formula; space group; case; functional; remark; result; experiment
hcp Co; #194; under uniaxial strain of +2% in the [1-100] direction; PBEsol+SOC; -; "average DOS within approximately ±0.2 eV of the Fermi level 0.862 states/eV per atom; highest spin moment of any atom 1.589 μ_B; largest orbital moment magnitude on any atom 0.073 μ_B"; unstrained Co (P63/mmc): ordered moment 1.71 μB (powder, for Co)
Ca2SeS; R-3m; -; r2SCAN; -; "lattice parameter a 4.110 angstrom; c 20.16 angstrom; calculated density 3.229 g/cm3; ⟨dNN⟩ 2.891 angstrom; average distance between S and its 6 nearest neighbours 2.874 angstrom"; -
Ti3Fe2Zn; P4/mmm; -; r²SCAN+rVV10; -; volume per atom 13 Å³ per atom; -
orthorhombic Cu2GeSe3; -; biaxially strained by -1% in the (010) plane; r2SCAN; -; "longest Se–X distance (X = first-shell neighbor) 2.492 angstrom; ε⊥ (normal to the (010) plane) 0.755 %"; -
rhombohedral BiAg2LiCl6; #146; -; PBEsol; -; volume per atom 24 Å³ per atom; -
orthorhombic NbLaO4; #36; -; DD-r²SCANH; -; computed E_gap 5.1 eV; NbLaO4 (monoclinic fergusonite, C2/c): band gap 4.35 eV (powder, UV-vis diffuse reflectance)
orthorhombic InRbSe; #63; under uniaxial strain of +1% in the [010] direction; r2SCAN; -; "E(ε) − E(0) 0.431 meV/atom; longitudinal stress in uniaxial tension (+) or compression (−) 0.403 GPa"; -
tetragonal SnCdNa2S4; #82; [110]–[001] shear strain: +2.25%; r²SCAN+D3(BJ); -; "direction-averaged optical dielectric constant 4.152; orientationally averaged refractive index in the long-wavelength limit 2.038"; -
monoclinic SnS2; #4; -; PBEsol; -; formation energy from the elements -0.3 eV per atom; SnS2 (P-3m1): formation enthalpy -167 kJ/mol (298 K)
Rb2AuI; R3m; -; PBEsol; -; low-frequency dielectric constant 6; -
cubic Na3OI; #221; -; LDA; -; computed min. direct gap 2.105 eV; -
tetragonal InB4P4Sb; #82; -; PBEsol; -; low-frequency dielectric constant 13; -
rhombohedral PbBaFr2F6; #146; -; PET-MAD-S 1.6 (machine-learned potential); -; K0 36 GPa; -
orthorhombic GaInPSb; #25; biaxially strained by +1% in the (100) plane; PET-OMat-S (machine-learned potential); -; "orientation-averaged phonon thermal conductivity at 300 K 12.78 W/m-K; κl,avg (300 K, no isotope scattering) 12.94 W/m-K"; -
monoclinic PbSi4O9; #5; -; vdW-DF3-opt2; doubtful; electron effective mass 1.40 mₑ; -
half-Heusler RhHfSb; #216; -; LDA; -; volume per atom 20 Å³ per atom; -
trigonal Cd4Zn2SeTe5; #156; biaxially strained by +3% in the (0001) plane; CHGNet 0.3.0 (machine-learned potential); without LO-TO splitting; maximum zone-center phonon frequency (no LO-TO splitting) 152 cm^-1; -
tetragonal YCd2Si2; #139; -; PET-MAD-S 1.6 (machine-learned potential); -; "elastic tensor component C11 132.4 GPa; elastic tensor component C12 46.57 GPa; elastic tensor component C13 60.51 GPa; elastic tensor component C33 113.1 GPa; elastic tensor component C44 -1.39 GPa"; -
tetragonal Hg2AgBS4; #82; -; PBEsol; -; formation energy from the elements -0.2 eV per atom; -
tetragonal Bi2LaO4Br; #123; +1.6% [100] uniaxial strain, lateral dimensions fixed; HSE06; -; computed min. direct gap 2.820 eV; -
tetragonal Sn3GeO8; #115; biaxially strained by +1% in the (110) plane; PET-OMat-S+D3(BJ) (machine-learned potential); -; "E(ε) − E(0) 1.498 meV/atom; average in-plane stress (tensile positive) 1.801 GPa"; -
rhombohedral Pb2SeTe; #166; biaxially strained by -3% in the (0001) plane; HISS+SOC; -; "E(ε) − E(0) 10.94 meV/atom; average in-plane stress (tensile positive) -1.785 GPa"; -
Mg2CuGaS4; I-42m; -; PBEsol; -; orientationally averaged refractive index in the long-wavelength limit 2.433; -
orthorhombic SiO2; #33; -; HSE06+BSE; -; "binding energy of the first direct exciton 1.331 eV; n at 589 nm including e–h interaction 1.547"; "SiO2 (amorphous, fused quartz): refractive index 1.46 (visible); SiO2 (α-quartz, P3121): exciton binding energy 0.6 eV (single crystal, approximate, absorption edge minus first exciton peak)"
triclinic InTe; #2; -; rVV10; -; volume per atom 33 Å³ per atom; InTe (Fm-3m): volume 29.22 Å³/atom (diffraction)
rhombohedral HgGeF6; #148; -; HSE06; -; minimum optical phonon frequency ω_min at the Γ point (imaginary modes negative) 84.97 cm^-1; -
cubic IrRuTaMg; #216; -; HSE06; doubtful; computed min. direct gap 0.377 eV; -
tetragonal GaRhSr; #129; biaxially strained by +1.5% in the (001) plane, cell otherwise fixed; MACE-MPA-0 (machine-learned potential); -; minimum optical phonon frequency ω_min at the Γ point (imaginary modes negative) 84.26 cm^-1; -
Rb2Li2SiO4; C2/m; -; MACE-MPA-0 (machine-learned potential); -; formation energy from the elements -1.9 eV per atom; -
FeSi-type RuSi; #198; +3% [001] uniaxial strain, lateral dimensions fixed; HISS; -; computed E_gap 0.9 eV; unstrained RuSi (P213): band gap 0.31 eV (activated resistivity)
triclinic Hf2Zn2SO5; #1; -; PBEsol; -; electron effective mass 0.35 mₑ; -
rhombohedral K4SeTe; #166; -; mBEEF; -; volume per atom 42 Å³ per atom; -